Crystal & Space group & Case & experiment & Method & Remark & Result \\
\hline
MgAg2Al & Fm-3m & - & - & PBEsol+D3(BJ) & - & volume per atom 16 Å3/atom \\
WMo3Te8 & Pm & - & - & PBE+D3(BJ) & - & volume per atom 24 Å3/atom \\
Hg4Zn4S7Se & P3m1 & - & - & Stillinger-Weber (force field) & without LO-TO splitting & highest Γ-point phonon frequency 448 cm-1 \\
cubic SrSnO3 & Pm-3m & - & - & rSCAN & without LO-TO splitting & highest Γ-point phonon frequency 714 cm-1 \\
CoK$_{4}$O$_{7}$Si$_{2}$ & P$\bar{1}$ & - & - & PBE+U & - & highest spin moment of any atom 2.660 μB \\
C$_{5}$Si$_{3}$ & - & freestanding sheet, ε$_{biax}$ = +1.6% in plane & - & GFN1-xTB (tight binding) & - & strain energy E$_{s}$ 6.778 meV atom⁻¹; mean normal membrane stress (tension positive) 3.583 N/m \\
hcp Al & P6$_{3}$/mmc & at 4.5 GPa & - & r2SCAN & - & density of states N(E) averaged over approximately E$_{F}$ ± 0.2 eV 0.376 states/eV per atom; average Fermi velocity 14.93 10⁵ m/s \\
GeSi$_{5}$W$_{3}$ & Fmm2 & at 8 GPa & - & PBEsol & - & density of states N(E) averaged over approximately E$_{F}$ ± 0.2 eV 0.086 states/eV per atom \\
RhCo2Ni & Pmm2 & - & - & PET-OMat-S (machine-learned potential) & - & shear modulus (VRH average) 91.48 GPa; Young's modulus (Voigt–Reuss–Hill average) 229.3 GPa; Hill-averaged Poisson ratio 0.253; polycrystalline longitudinal sound velocity 5.307 km/s; polycrystalline shear wave velocity 3.051 km/s; Debye characteristic temperature from elastic data 443.0 K \\
LaO$_{3}$Y & P3m1 & same cell size and shape as LaScO$_{3}$ & - & PBEsol & - & theoretical energy band gap 4.1 eV \\
Cu2Cr2PAs & P4mm & +5.4% shear strain between [110] and [001] & - & PBEsol & - & theoretical energy band gap 0.0 eV \\
S$_{6}$Sn$_{2}$Zr & P$\bar{3}$m1 & at 3 GPa & - & rev-vdW-DF2 & - & lattice parameter a 3.633 Å; c-axis lattice parameter 16.64 Å; density ρ 4.549 g/cm³; ⟨d$_{NN}$⟩ 2.565 Å; mean distance between the zirconium site and the 6 closest atoms 2.555 Å \\
TiSe2 & - & sheet & - & LDA & - & lowest optical phonon frequency at Γ (imaginary shown as negative) 139.2 cm-1 \\
NiS & P6$_{3}$/mmc & same cell size and shape as NiSe & unstrained NiS (hexagonal NiAs-type, low-temperature phase, P63/mmc): band gap = 0.15 eV (single crystal, optical reflectivity) & r2SCAN & - & theoretical energy band gap 0.0 eV \\
MoO$_{4}$Ta & P2$_{1}$/c & - & - & PBE & - & shortest Mo nearest-neighbour distance 2.089 Å; longest Mo bond length in the first coordination shell 2.159 Å \\
cubic perovskite F$_{3}$MnRb & - & - & - & LDA & - & formation energy from the elements -2.6 eV per atom \\
Se$_{2}$Te$_{2}$WZr & P2/m & - & - & PBEsol & - & density ρ 7.999 g/cm³; ⟨d$_{NN}$⟩ 2.641 Å; lattice parameter a 6.160 Å; b-axis length 3.512 Å; c-axis lattice parameter 6.605 Å; β (conventional cell) 91.36 ° \\
Hf$_{2}$O$_{6}$Ti & P$\bar{3}$m1 & same cell size and shape as Hf$_{2}$ZrO$_{6}$ & - & SCAN & - & directional harmonic mean hole mass ⟨1/m$_{h}$*⟩⁻¹ 0.696 m0 \\
wurtzite InN & P63mc & - & bulk modulus = 139 GPa (wurtzite, from measured elastic constants) & PBE & - & K$_{0}$ 121 GPa \\
MoReS$_{8}$W$_{2}$ & P3m1 & at 4 GPa & - & PBE+D3(BJ) & - & lattice parameter a 3.109 Å; c-axis lattice parameter 23.23 Å; density ρ 7.737 g/cm³; ⟨d$_{NN}$⟩ 2.391 Å; shortest Mo nearest-neighbour distance 2.386 Å; longest Mo bond length in the first coordination shell 2.388 Å \\
Ta & Im$\bar{3}$m & at 4.5 GPa & Ta (body-centered cubic, Im-3m) at ambient pressure: a = 3.303 Å (293 K); Ta (cubic, Im-3m) at ambient pressure: density = 16.6 g/cm³ & PBEsol & - & lattice parameter a 3.260 Å; density ρ 17.34 g/cm³; ⟨d$_{NN}$⟩ 2.823 Å; shortest Ta nearest-neighbour distance 2.823 Å; longest Ta bond length in the first coordination shell 2.823 Å; ΔV/V$_{0}$ -2.015 % \\
BiS$_{2}$Tl & R$\bar{3}$m & - & - & PBEsol & without LO-TO splitting & highest Γ-point phonon frequency 237 cm-1 \\
CoFe & R$\bar{3}$m & - & CoFe (Pm-3m): ordered moment = 2.8 μB (for Fe, ordered alloy, approximate, neutron diffraction and magnetization) & PBEsol & - & density of states N(E) averaged over approximately E$_{F}$ ± 0.4 eV 1.374 states/eV per atom; highest spin moment of any atom 1.497 μB \\
cubic perovskite F$_{3}$KMg & - & - & volume = 12.70 Å³/atom (diffraction) & PBE & - & volume per atom 13 Å3/atom \\